PdK2Br3Cl [Amm2] by optB88-vdW => cell volume per atom 31.8 Å3/atom
Ni2CoFeB2 [Fmm2] by GGA-PBE => cell volume per atom 8.8 Å3/atom
In2AlAs3 [I-4m2] by GGA-PBE => cell volume per atom 27.4 Å3/atom
TaSiCSn [Pmm2], -0.8% biaxial strain in the (001) plane by GGA-PBE => cell volume per atom 17.0 Å3/atom
ordered CuIn0.5Al0.5O2 [C2/m] by PBE+U => cell volume per atom 12.4 Å3/atom
Cd2Ti2P3Cl3 [C2/m], at 4.5 GPa by PBE+D3(BJ) => cell volume per atom 18.5 Å3/atom
tetragonal strontium dicarbide by PET-OMAD-S (machine-learned potential) => cell volume per atom 18.4 Å3/atom; vs measured: volume 19.09 Å³/atom (diffraction)
GeWO5 [I4mm] by GGA-PBE => cell volume per atom 16.6 Å3/atom
HfZrCN [R3m] by MACE-MPA-0 (machine-learned potential) => cell volume per atom 12.3 Å3/atom
Ga2AlBSb4 [Pm] by MACE-MPA-0 (machine-learned potential) => cell volume per atom 26.8 Å3/atom
NbPtSe4 [P2/m] by GFN1-xTB (tight binding) => cell volume per atom 18.2 Å3/atom
Sn6C5Ge [P3m1] by rev-vdW-DF2 => cell volume per atom 18.0 Å3/atom